When HfTiSn2O8 [P3m1] (+1.5% uniaxial strain along [0001], other dimensions held) is calculated with DFT (PBE), the calculated electronic band gap is 3.57 eV.

We ran DFT (PBEsol) on PtCoSi [F-43m] and found that its volume per atom is 13.6 Å^3/atom.

When orthorhombic LaTaO4 (+1% biaxial strain in the (001) plane) is calculated with DFT-LDA, the calculated direct band gap is 3.279 eV.

We ran DFT (r2SCAN) on PbZrO3 [P4mm] (+3.6% biaxial strain in the (100) plane, other dimensions held) and found that its electron band mass is 0.37 m₀.

When AgScO2 [R-3m] (on the lattice of AgInO2) is calculated with HSEsol, the calculated electronic band gap is 3.28 eV. As measured, unstrained AgScO2 (R-3m) has an optical gap of 3.8 eV (powder, diffuse reflectance).

When RuO4 [C2/c] is calculated with r2SCAN+rVV10, the electron band mass is 2.33 m₀.

We ran MACE-MPA-0 (machine-learned potential) on ordered GaAs0.25Sb0.75 [Cm] and found that its formation energy from the elements is -0.19 eV/atom.

When SrPbTi2O6 [Amm2] (-2% biaxial strain in the (001) plane) is calculated with DFT (PBE) (remark: doubtful), the electron band mass is 0.82 m₀.

We ran rev-vdW-DF2 on GeSb2S4 [R3m] (-0.75% biaxial strain in the (0001) plane) and found that its volume per atom is 23.0 Å^3/atom.

We ran SevenNet-0 (machine-learned potential) on LuTbCr4 [F-43m] and found that its speed of sound (longitudinal, polycrystalline) is 3.742 km/s, its aggregate shear-wave velocity VS is 1.817 km/s and its Debye temperature ΘD from the average sound velocity is 237.7 K.

We ran DFT (PBE) on TaNbCo6Al4 [Pmm2] and found that its volume per atom is 12.8 Å^3/atom.

When Cu2ZnSiTe4 [I-42m] is calculated with rSCAN, the calculated electronic band gap is 0.51 eV. Measurements on it find a band gap of 1.47 eV (tetragonal).

We ran HSE06@PBE on BiF3 [P63/mmc] and found that its calculated electronic band gap is 6.64 eV.

We ran DFT (PBEsol) on ilmenite-type ZnSnO3 (+3% biaxial strain in the (0001) plane) and found that its min. optical phonon freq. at Γ (imag. as negative) is 103.5 1/cm.

When cotunnite-type CaH2 (-1.6% biaxial strain in the (010) plane) is calculated with DFT (PBE), the longest Ca–X distance (X = first-shell neighbor) is 2.610 Å and the out-of-plane strain ε⊥ for the (010) orientation is 0.905 %.

When Mn2Fe3Ni7 [Fmmm] (+1% biaxial strain in the (001) plane, other dimensions held) is calculated with DFT (PBEsol), the nearest-neighbor distance averaged over all atoms is 2.475 Å, the shortest Mn–X distance (X in the first shell) is 2.499 Å and the longest Mn–X distance (X = first-shell neighbor) is 2.557 Å.

When Ba2TiRuO6 [P4/mmm] (-1% biaxial strain in the (001) plane) is calculated with WC (remark: doubtful), the magnetization M is 0.00 μ_B/atom.

When CdSnO2 [P4/nmm] (on the lattice of ZnSnO2) is calculated with PBE+D3(BJ), the nearest-neighbor distance averaged over all atoms is 2.205 Å and the average Cd-site bond length (4 nearest neighbors) is 2.195 Å.

We ran DFT (PBEsol) on VNi3N [Pm-3m] and found that its electronic DOS in a window of about ±0.2 eV centered on the Fermi energy is 1.145 states/eV per atom, its spin polarisation near the Fermi level is 21.52 % and its maximum spin magnetic moment on a single atom is 1.897 Bohr magnetons.

We ran DFT (r2SCAN) on Ag2Cu2Al3 [I4mm] (-0.5% biaxial strain in the (001) plane) and found that its electronic DOS in a window of about ±0.2 eV centered on the Fermi energy is 0.181 states/eV per atom, its strain energy Es is 0.223 meV atom⁻¹ and its avg. in-plane stress (+ = tension) is -0.519 GPa.

When Mo6C5 [C2/m] is calculated with vdW-DF-cx, the electronic DOS in a window of about ±0.4 eV centered on the Fermi energy is 0.579 states/eV per atom.

We ran DFT (PBEsol) on Ni7Ru [Fm-3m] and found that its formation energy from the elements is 0.08 eV/atom.

We ran optB88-vdW on Pt3Se4Te2 [P3m1] and found that its volume per atom is 23.4 Å^3/atom.

We ran PBE+U on K3LiMn2F8 [P-3m1] and found that its volume per atom is 16.7 Å^3/atom.

When B2 NiZn is calculated with LDA+SOC, the calculated electronic band gap is 0.00 eV.

We ran SevenNet-l3i5 (machine-learned potential) on ordered Mg0.4Hg0.6S [Imm2] and found that its volume per atom is 25.5 Å^3/atom.

We ran r2SCAN+D3(BJ) on zinc-blende ZnS [F-43m] (+3% biaxial strain in the (001) plane) and found that its strain energy Es is 9.490 meV atom⁻¹ and its avg. in-plane stress (+ = tension) is 2.647 GPa.

We ran DFT-LDA on CoCu2Al [R3m] and found that its magnetization M is 0.23 μ_B/atom.

When orthorhombic ZnGeN2 [Pna21] (-3% biaxial strain in the (001) plane) is calculated with PET-OMat-S (machine-learned potential), the volume per atom is 11.2 Å^3/atom. In experiments on unstrained ZnGeN2 (Pna21), the volume is 11.40 Å³/atom (diffraction).

When HfMo2N3 [P-6m2] (+1.2% biaxial strain in the (0001) plane) is calculated with DFT (PBEsol), the volume per atom is 10.6 Å^3/atom.

When TeSe5 [P1] (-2% uniaxial strain along [001]) is calculated with DFT (PBEsol), the longest Se–X distance (X = first-shell neighbor) is 2.645 Å and the average lateral strain is 0.797 %.

When δ′-Ti2N (-1% biaxial strain in the (001) plane) is calculated with PET-OMAD-S (machine-learned potential), the strain energy Es is 3.326 meV atom⁻¹ and the avg. in-plane stress (+ = tension) is -4.457 GPa.